We ran r2SCAN+rVV10 on CeSn3 [Pm-3m] and found that its volume per atom is 25.9 Å3/atom. As measured, it has a volume of 26.14 Å³/atom (diffraction).
We ran revPBE+D3 on thallium arsenic selenide [R3m] and found that its volume per atom is 28.2 Å3/atom. When it is measured, the volume is 28.50 Å³/atom (diffraction).
We ran r2SCANh on CoTiO3 [R-3] and found that its volume per atom is 10.2 Å3/atom. In experiments on CoTiO3 (R-3), the volume is 10.31 Å³/atom (diffraction).
We ran vdW-DF2 on manganese orthosilicate [Pnma] and found that its volume per atom is 12.3 Å3/atom. In the lab, it shows a volume of 11.62 Å³/atom (diffraction).
We ran rev-vdW-DF2 on Sr2SnSe5 [P21212] and found that its volume per atom is 27.0 Å3/atom. When Sr2SnSe5 (P21212) is measured, the volume is 26.99 Å³/atom (293 K, diffraction).
We ran PBE+D3 on orthorhombic dicalcium germanide and found that its volume per atom is 26.8 Å3/atom. When Ca2Ge (P63mc) is measured, the volume is 31.39 Å³/atom (diffraction).
When FeCr2O4 [Fd-3m] is calculated with optB88-vdW, the volume per atom is 10.4 Å3/atom. In experiments on FeCr2O4 (Fd-3m), the volume is 10.50 Å³/atom (diffraction).
We ran PET-MAD (a learned potential that was trained on r2SCAN), at its own relaxed structure and not DFT's on α-magnesium antimonide and found that its volume per atom is 26.1 Å3/atom. Measurements on Mg3Sb2 (P-3m1) find a volume of 26.18 Å³/atom (diffraction).
We ran optB88-vdW on hexagonal close-packed thulium and found that its volume per atom is 29.4 Å3/atom. In the lab, Tm (P63/mmc) shows a volume of 30.27 Å³/atom (diffraction).
When Li2In2SiS6 [Cc] is calculated with vdW-DF2, the volume per atom is 23.9 Å3/atom. Experimentally, Li2In2SiS6 (Cc) has a volume of 21.87 Å³/atom (296 K, diffraction).
When β-lead dioxide [P42/mnm] is calculated with r2SCANh, the volume per atom is 13.9 Å3/atom. Experiment gives PbO2 (P42/mnm) a volume of 13.88 Å³/atom (diffraction).
When Tl2CdSnSe4 [I-42m] is calculated with r2SCAN+rVV10, the volume per atom is 27.9 Å3/atom.